compound & space group & method & atomic volume [Å³ per atom] & expt. \\
\hline
BrOPbTl & P4/nmm & HSE06+D3 & 24.6 & - \\
BCl2LiY2 & P-3m1 & r²SCAN & 20.3 & - \\
AlPPd5 & P4/mmm & r²SCAN & 14.7 & - \\
CdHfO4Rb2 & P2/m & r²SCAN & 15.8 & - \\
Li2PtSi3 & Cmcm & r²SCAN & 14.7 & - \\
Al4CaTb & R-3m & BEEF-vdW & 20.7 & - \\
BaHInSi & R-3m & r²SCAN+rVV10 & 24.1 & - \\
HfSbTh & I4/mmm & r²SCAN & 26.7 & - \\
Pb3Te4 & R-3m & r²SCAN & 34.6 & - \\
Cu2GeI4 & P2/m & optB86b-vdW & 30.6 & - \\
BBiO3 & Pna21 & r²SCAN & 12.4 & BBiO3 (P21/c): volume = 13.07 Å³/atom (diffraction) \\
V2Si2O9 & P3m1 & r²SCAN & 18.0 & - \\
BaH4Sr & Pmc21 & rev-vdW-DF2 & 16.3 & - \\
Cs2GeI4 & Fmm2 & r²SCAN+rVV10 & 46.3 & - \\
Ni4PSi & P-6 & r²SCAN & 10.9 & - \\
Br2CdH6N2 & Cmcm & r²SCAN+rVV10 & 13.3 & - \\
LaRh3 & R-3m & r²SCAN & 18.1 & volume = 18.06 Å³/atom (diffraction) \\
Ba2(BH4)P & P63mc & r²SCAN & 18.5 & - \\
TaV & R-3m & r²SCAN+rVV10 & 15.7 & - \\
YAgTe2 & P-421m & r²SCAN+rVV10 & 29.4 & - \\
GdLa2LuO6 & P21/c & r²SCAN & 15.2 & - \\
O4PPbTl & Pnma & vdW-DF3-opt2 & 15.7 & - \\
Br4FNa2Sc & I4/m & r²SCAN+rVV10 & 27.7 & - \\
Ba2SrPt & P3m1 & r²SCAN+rVV10 & 46.7 & - \\
C2CuTi3 MAX phase & - & r²SCAN & 12.0 & - \\
Pt3PbH & Pm-3m & r²SCAN+rVV10 & 14.3 & - \\
Cs2Cu9Se5Te2 & I4mm & GGA-PBE & 22.0 & - \\
BaSiH2 & Pnma & r²SCAN+rVV10 & 17.9 & - \\
Ga3NiSr & I4mm & r²SCAN & 19.1 & - \\
Na2SnF6 & P-31m & r²SCAN & 13.4 & - \\
C5Ti4Zr & I4/m & r²SCAN & 10.8 & - \\
D019 Ir3Mo & - & r²SCAN & 14.4 & volume = 14.29 Å³/atom (diffraction) \\